Within MACE-MPA-0 (machine-learned potential), NiCu in Fdd2 is found to have a V/N of 11.4 Å^3/atom.

Within PET-OMat-S (machine-learned potential), chalcopyrite magnesium silicon arsenide in I4̄2d is found to have a V/N of 24.1 Å^3/atom.

Within r2SCAN, CuBiOTe in P4/nmm (-1% biaxial strain in the (001) plane) is found to have a V/N of 19.4 Å^3/atom.

B2 MnPd in Pm-3m was studied in LDA (remark: not the ground state), where its V/N equals 13.9 Å^3/atom. In experiments on it, the volume is 15.63 Å³/atom (diffraction).

Within PBE+D3(BJ), WSSe in P3̄m1 is found to have a V/N of 18.6 Å^3/atom.

MnFeCo in I4mm was studied in BLYP (remark: doubtful), where its V/N equals 11.4 Å^3/atom.

fergusonite yttrium orthotantalate in C2/c was studied in PBEsol, where its V/N equals 12.0 Å^3/atom. In experiments on YTaO4 (P2/c), the volume is 12.21 Å³/atom (diffraction).

Within r2SCAN, Ni₃Pd₃GeSi₂ in P6̄ is found to have a V/N of 12.8 Å^3/atom.